zinc-blende GaAs [F-43m] / PBEsol+D3(BJ) / volume: 22 Å³ per atom; vs observed: volume 22.59 Å³/atom (diffraction)
NbW3Se8 [Imm2], -1.5% strain applied along the [001] axis / optB88-vdW / calculated band gap: 0.0 eV
VMoN2 [R-3m] / DFT-PBE / density of states within about 0.2 eV of the Fermi level: 0.809 states/eV per atom / mean Fermi velocity: 4.081 10⁵ m/s
InGaAl4As6 [C222], (001) plane strained biaxially by +2.4% / DFT-r2SCAN / longest distance from In to its first shell of neighbours: 2.628 Å / strain normal to the (001) plane: -2.353 %
ordered InSe0.75S0.25 [P3m1], (0001) plane strained biaxially by -1.5% / PET-MAD-S 1.6+D3(BJ) (machine-learned potential) / energy relative to the unstrained cell: 3.729 meV/atom / mean in-plane stress, positive in tension: -1.437 GPa
MnCoPd3Ni3 [P-4m2], -3% biaxial strain in the (001) plane / DFT-r2SCAN / magnetic moment: 1.1 μB per atom
ordered Sn0.25Si0.25Ge0.5 [Cm], (100) plane strained biaxially by -2% / DFT-PBEsol / lattice constant a: 13.74 Å / lattice constant b: 4.037 Å / lattice constant c: 11.45 Å / density: 5.033 g/cm³ / mean distance to the nearest neighbour: 2.464 Å / shortest distance from Sn to its first shell of neighbours: 2.560 Å
Au2CuSn [P2_1/m] / DFT-PBE / density of states within about 0.2 eV of the Fermi level: 0.283 states/eV per atom